Calculations on Ba₂Ir₂BGe₂ (space group C2/m) with r2SCAN yield a lattice parameter a of 11.87 Å, a b-axis length of 4.328 Å and a lattice parameter c of 7.863 Å. Experimentally, Cu2GeTe3 (cubic, F-43m) has a density of 6.14 g/cm³. Calculations on Cu₂GeTe₃ (space group Cm) with r2SCAN yield a lattice parameter a of 7.317 Å, a b-axis length of 12.65 Å, a lattice parameter c of 4.291 Å, a theoretical density of 6.015 g/cm^3, an average nearest-neighbour interatomic distance of 2.565 Å and an average nearest-neighbor distance around Ge (CN = 4) of 2.664 Å. Calculations on the point defect In_Mn in Tl₂MnSnCl₆ (space group R3̄) (1 out of 4) with r2SCAN (remark: not the ground state) yield a lattice parameter a of 7.440 Å, a lattice parameter c of 18.08 Å, a mean distance between the dopant and its 6 nearest neighbours of 2.704 Å and a volumetric strain based on volume per atom of 1.238 %. With r2SCAN, we obtain for the point defect C_N (site 3 of 4) in Hf₆ZrN₇ (space group C2/m) (1 out of 21) a lattice parameter a of 5.559 Å, a b-axis length of 3.210 Å, a lattice parameter c of 18.46 Å, a mean distance between the dopant and its 6 nearest neighbours of 2.236 Å and a volumetric strain based on volume per atom of 0.416 %. Calculations on the point defect Br_S (site 1 of 3) in Cu₂CdSnS₄ (space group Pmn2₁) (1 out of 16) with r2SCAN yield a lattice parameter a of 7.879 Å, a b-axis length of 6.830 Å, a lattice parameter c of 6.463 Å, a mean distance between the dopant and its 4 nearest neighbours of 2.759 Å and a volumetric strain based on volume per atom of 2.504 %. In the lab, HoOH (F-43m) shows a = 5.276 Å (powder diffraction). With PBEsol, we obtain for HoOH (space group F4̄3m) a lattice parameter a of 5.213 Å. When Ba2MgB2O6 (R-3m) is measured, a = 5.343, c = 16.52 Å (X-ray diffraction). Calculations on Ba₂MgB₂O₆ (space group R3̄m) with PBEsol yield a lattice parameter a of 5.331 Å and a lattice parameter c of 16.34 Å. With r2SCAN, we obtain for NbW₃MoC₅ (space group P3m1) a lattice parameter a of 2.935 Å and a lattice parameter c of 14.22 Å. In the lab, MnFe2Si (Fm-3m) shows a = 5.59 Å (diffraction). With PBEsol, we obtain for MnFe₂Si (space group Fm3̄m) a lattice parameter a of 5.520 Å, a theoretical density of 7.691 g/cm^3, an average nearest-neighbour interatomic distance of 2.390 Å and an average nearest-neighbor distance around Fe (CN = 8) of 2.390 Å. Calculations on the point defect Zn_Ag in Ni₃AgCu₂Sn₂ (space group P4̄m2) (1 out of 4) with r2SCAN yield a lattice parameter a of 3.863 Å, a lattice parameter c of 7.431 Å, a mean distance between the dopant and its 12 nearest neighbours of 2.704 Å and a volumetric strain based on volume per atom of -0.705 %. Calculations on Zr₄C₃P (space group P6₃/mmc) with r2SCAN yield a lattice parameter a of 3.403 Å and a lattice parameter c of 23.00 Å. With r2SCAN, we obtain for ordered InP₀.₇₅Sb₀.₂₅ (space group P1) a lattice parameter a of 4.278 Å, a b-axis length of 7.428 Å and a lattice parameter c of 14.69 Å. With PBEsol, we obtain for the point defect Ga_Hg (site 1 of 2) in ordered HgSn₀.₅Ge₀.₅As₂ (space group I4̄) (1 out of 8) a lattice parameter a of 6.019 Å, a lattice parameter c of 11.69 Å, a mean distance between the dopant and its 4 nearest neighbours of 2.509 Å and a volumetric strain based on volume per atom of -0.493 %. Calculations on TiNbWAl₉ (space group Cm) with r2SCAN yield a lattice parameter a of 9.275 Å, a b-axis length of 3.806 Å and a lattice parameter c of 11.40 Å. Calculations on In₃ZnGa₁₁P₁₅ (space group P1) with r2SCAN yield a lattice parameter a of 8.754 Å, a b-axis length of 8.779 Å and a lattice parameter c of 10.33 Å. Calculations on the point defect Mo_W in TaWS₂Se₂ (space group P3m1) (1 out of 4) with r2SCAN+D3(BJ) yield a lattice parameter a of 3.311 Å, a lattice parameter c of 12.64 Å, a mean distance between the dopant and its 6 nearest neighbours of 2.487 Å and a volumetric strain based on volume per atom of -0.001 %. With PBEsol, we obtain for a (001) film of KNaZnSe2 (about 8 Å thick (on the ordered crystal's own axes)) a lattice parameter a of 8.752 Å, a b-axis length of 11.64 Å, an average nearest-neighbour interatomic distance of 2.647 Å and a thickness excluding van der Waals radii of 6.486 Å. Calculations on the point defect Cd_In in InGaAlN₃ (space group Cc) (1 out of 6) with r2SCAN yield a lattice parameter a of 9.850 Å, a b-axis length of 5.668 Å, a lattice parameter c of 5.277 Å, a mean distance between the dopant and its 4 nearest neighbours of 2.249 Å and a volumetric strain based on volume per atom of 0.318 %. Calculations on HfNiGe₂ (space group P4/nmm) with PBEsol yield a lattice parameter a of 3.782 Å, a lattice parameter c of 8.660 Å, a theoretical density of 10.25 g/cm^3, an average nearest-neighbour interatomic distance of 2.550 Å and a shortest interatomic distance of 2.374 Å. With HSE06, we obtain for BaAl2S4 (space group I422) a lattice parameter a of 7.821 Å, a lattice parameter c of 5.900 Å, a theoretical density of 2.941 g/cm^3, an average nearest-neighbour interatomic distance of 2.408 Å and a shortest interatomic distance of 2.259 Å. Calculations on Nb substituting for Ge in A15 Mo3Ge (space group Pm-3n) (12.5% Nb) with r2SCAN yield a lattice parameter a of 4.957 Å, a mean distance between the dopant and its 12 nearest neighbours of 2.809 Å and a volumetric strain based on volume per atom of 1.333 %. With r2SCAN, we obtain for Cu₃VS₂Te₂ (space group Cmm2) a lattice parameter a of 7.798 Å, a b-axis length of 8.200 Å, a lattice parameter c of 5.619 Å, a theoretical density of 5.184 g/cm^3, an average nearest-neighbour interatomic distance of 2.323 Å and an average nearest-neighbor distance around Te (CN = 4) of 2.565 Å. With r2SCAN, we obtain for Pt₄AuCu (space group P4/mmm) a lattice parameter a of 2.771 Å and a lattice parameter c of 11.75 Å. With r2SCAN, we obtain for the point defect Ga_Al (site 3 of 4) in Ti₃Al₇ (space group P1̄) (1 out of 21) a lattice parameter a of 3.889 Å, a b-axis length of 5.637 Å, a lattice parameter c of 7.493 Å, a mean distance between the dopant and its 12 nearest neighbours of 2.812 Å and a volumetric strain based on volume per atom of -0.167 %.